Task: estimate the r2SCAN result for Nd₁₂Pt₇In in I4/mcm, #140.
Answer: V/N 26.6 Å^3/atom

Q: What does r2SCAN0 give for KZn7Pd7NbF48 in P1?
A: The V/N is 12.5 Å^3/atom.

Q: What does r2SCAN+rVV10 give for PbP₂O₇ in P1̄, #2?
A: The V/N is 13.5 Å^3/atom.

Task: estimate the r2SCAN result for KNaAg₂Zn₂Si₂O₈ in P1, #1.
Answer: V/N 13.2 Å^3/atom

Task: estimate the PBEsol result for BaBiO₃ in P1̄, #2.
Answer: V/N 18.3 Å^3/atom
In experiments on BaBiO3 (C2/m), the volume is 16.51 Å³/atom (diffraction).

Task: estimate the r2SCAN result for Mo₂₅Re₃ in Amm2, #38.
Answer: V/N 15.6 Å^3/atom

Q: What does r2SCAN+rVV10 give for LiAgF₄ in C2/c, #15?
A: The V/N is 11.6 Å^3/atom.

Q: What does r2SCAN+rVV10 give for Hg₂AlBr₅ in P2₁, #4?
A: The V/N is 31.8 Å^3/atom.

Q: What does r2SCAN give for YMo₃O₆ in P1̄, #2?
A: The V/N is 12.2 Å^3/atom.

Task: estimate the r2SCAN result for Ni₂Cu₄₉Ge₆ in Cm, #8.
Answer: V/N 11.8 Å^3/atom

Q: What does r2SCAN+rVV10 give for NaHg₂InS₄ in I4̄2m, #121?
A: The V/N is 25.9 Å^3/atom.

Task: estimate the r2SCAN result for SrHf₂Ta₄N₁₀ in Amm2, #38.
Answer: V/N 13.1 Å^3/atom

Task: estimate the r2SCAN+rVV10 result for Ag₂BeSiSe₄ in I4̄, #82.
Answer: V/N 22.0 Å^3/atom

Q: What does r2SCANh give for La2Te2S in Cmc21?
A: The V/N is 33.7 Å^3/atom.

Q: What does r2SCAN give for SrSbO₃ in P2₁/c, #14?
A: The V/N is 14.3 Å^3/atom.

Q: What does r2SCAN give for Y₂CoRuGa₂ in Pmc2₁, #26?
A: The V/N is 18.6 Å^3/atom.

Task: estimate the r2SCAN result for Sc₄Ru₇As₆ in Im3̄m, #229.
Answer: V/N 15.6 Å^3/atom

Task: estimate the r2SCAN+rVV10 result for Li₂₉MgZnO(CN₂)₁₅(NH₂) in Cm, #8.
Answer: V/N 11.7 Å^3/atom

Q: What does r2SCAN give for CeFeGe2 in P21/m?
A: The V/N is 19.5 Å^3/atom.

Q: What does r2SCANh give for K₁₆PdTi₁₅S₄₀ in P1, #1?
A: The V/N is 24.2 Å^3/atom.

Task: estimate the r2SCAN result for Lu₂Hf₂WSi₄ in Pnma, #62.
Answer: V/N 17.8 Å^3/atom

Q: What does r2SCAN+rVV10 give for Zn2(NH3)Se2 in Pmn21?
A: The V/N is 15.3 Å^3/atom.

Q: What does r2SCAN give for FeGaAlSe₄ in I4̄, #82?
A: The V/N is 24.3 Å^3/atom.

Task: estimate the r2SCAN result for BiIrMo₃O₁₂ in R3̄, #148.
Answer: V/N 19.9 Å^3/atom